DFT results

BiK2O6Pa (Pm-3m, cubic) | DFT (r2SCAN) (remark: the crystal is unstable) | energy cost of O2 loss: 0.69 eV per molecule
O5Sc2Ti (P2_1/m, monoclinic), (120) surface | DFT (r2SCAN) | specific surface energy: 1.19 J/m2
PbGd8O13 (P21/m) | DFT (r2SCAN) (remark: the magnetic order is undecided) | net magnetization: 0.00 μ_B/atom
Nb35O36Zn (Pmmm, orthorhombic) | DFT (r2SCAN) | volume per atom: 12.5 Å3/atom
calcium metatantalate (CaTa2O6) (Amm2, orthorhombic) | DFT (r2SCAN) | volume per atom: 13.4 Å3/atom; vs experiment: CaTa2O6 (Pnma): volume = 12.41 Å³/atom (diffraction)
Ge2P2Se6 (R-3, rhombohedral) | r²SCAN+rVV10 | heat of formation: -0.15 eV atom⁻¹
indium oxyfluoride (InOF) (Pmmn, orthorhombic), In-site Zn | r²SCAN+rVV10, against HSE06's band edges | acceptor energy level E_A measured from the top of the valence band: 1.42 eV | ionization energy of the deepest defect level, measured from the nearer band edge: 1.42 eV
RbHf3TiN5 (R3m) | DFT (r2SCAN) | shear modulus: 107 GPa | Young modulus: 268 GPa